First-principles data

r2SCAN+rVV10 run on Cd2BeTe3 (Pna21) finished: volume = 29.9 Å^3/atom
r²SCAN run on Cu3Au-type Pt3V finished: largest atomic magnetic moment = 1.69 Bohr magnetons, μ_0M_s = 0.27 T, modulus of the electron spin polarization P(EF) = 62 %, energy advantage of parallel spin alignment over the best alternative arrangement = 41 meV per magnetic atom [experiment: saturation moment per atom = 0.025 μB (4.2 K, high-field magnetization to 150 kOe); Pt3V (phase not stated): ordered moment = 1 μB (for V, 1.7 K, atomically ordered)]
r²SCAN run on orthorhombic FeNaO3 (Cmcm, #63) finished: crystal density = 4.31 g cm⁻³, E_hull (compound itself excluded from the hull) = 72 meV atom⁻¹, cohesion energy = 4.28 eV atom⁻¹
r²SCAN run on SrInGaO4 (P2/c) finished: ΔHf = -2.25 eV atom⁻¹
r²SCAN run on monoclinic AuGeN (P21/m, #11) finished: volume = 15.1 Å^3/atom
r²SCAN run on tetragonal Nb5B3 (I4/mcm, #140) finished: ΔHf = -0.55 eV atom⁻¹
r2SCAN+rVV10 run on monoclinic Co3AsP (P21/m, #11) finished: magnetic moment = 0.00 Bohr magnetons per atom
spin-polarised G₀W₀@HSE06 (with r2SCAN+U's spin-orbit coupling added) run on trigonal MoGaZn2O5 (P3m1, #156) finished: exchange splitting of the conduction band minimum from G0W0 on top of HSE06 including spin-orbit coupling = 0.00 eV, HSE06+G0W0 band gap with spin-orbit coupling = 2.12 eV, energy of the lowest unoccupied d state above the CBM (G0W0 on HSE06, with SOC) = 2.12 eV
r²SCAN run on monoclinic NbCo2BaN3 (Pm, #6) finished: crystal density = 6.32 g cm⁻³, E_hull (compound itself excluded from the hull) = 158 meV atom⁻¹, cohesion energy = 5.21 eV atom⁻¹, DOS at the Fermi level = 0.09 per eV per atom
r2SCAN+rVV10 run on Ag2ReCl6 (R-3) finished: calculated band-gap energy = 1.46 eV
r2SCAN+rVV10 run on hexagonal GaSi2Sb (P63mc, #186) finished: ΔHf = 0.03 eV atom⁻¹
r2SCAN+rVV10 run on rhombohedral ZrMgSe3 (R-3, #148) finished: crystal density = 4.88 g cm⁻³, E_hull (compound itself excluded from the hull) = 57 meV atom⁻¹, cohesion energy = 4.65 eV atom⁻¹
r²SCAN run on orthorhombic Re4Al6La6Sr6Ba3O35 (Immm, #71), (101) surface plane finished: surface energy = 1.41 J m-2
r2SCAN+rVV10 run on orthorhombic lithium ozonide (LiO3) (Cmcm, #63) finished: crystal density = 2.41 g cm⁻³, E_hull (compound itself excluded from the hull) = 143 meV atom⁻¹, cohesion energy = 3.19 eV atom⁻¹
r²SCAN run on orthorhombic CoPd2Si (Pnma, #62) finished: largest atomic magnetic moment = 1.74 Bohr magnetons, μ_0M_s = 0.00 T, modulus of the electron spin polarization P(EF) = 0.00 %, energy advantage of parallel spin alignment over the best alternative arrangement = -18 meV per magnetic atom
HSE06 run on BeTi2O5 (Cmcm) finished: modulus of elasticity (HSE06) = 143 GPa, modulus of rigidity from HSE06 = 54 GPa, bulk modulus K at the HSE06 level = 146 GPa, maximum Young's modulus E_max = 330 GPa
r²SCAN run on hexagonal Al3CrTi12 (P-6m2, #187) finished: magnetic moment = 0.00 Bohr magnetons per atom
r2SCAN+rVV10 run on trigonal PtO7N2 (P-3, #147) finished: volume = 11.8 Å^3/atom
r2SCAN+U run on triclinic VAg2CaO4 (P-1, #2) finished: volume = 16.5 Å^3/atom
r²SCAN run on tetragonal LiB2O2N (I-4m2, #119) finished: ΔHf = -2.03 eV atom⁻¹
r2SCAN+rVV10 run on triclinic HfSbSiSe6 (P-1, #2) finished: volume = 27.5 Å^3/atom
GGA-PBEsol run on orthorhombic Pd5CoSi3 (Amm2, #38) finished: crystal density = 9.25 g cm⁻³, E_hull (compound itself excluded from the hull) = 101 meV atom⁻¹, DOS at the Fermi level = 0.40 per eV per atom
r²SCAN run on Nb3Mn3Si2B (P-62m) finished: shear modulus of elasticity = 131 GPa, E-modulus = 293 GPa
r2SCAN+U run on tetragonal Fe2La2SrO7 (I4mm, #107) finished: largest atomic magnetic moment = 3.87 Bohr magnetons, μ_0M_s = 0.00 T, energy advantage of parallel spin alignment over the best alternative arrangement = -276 meV per magnetic atom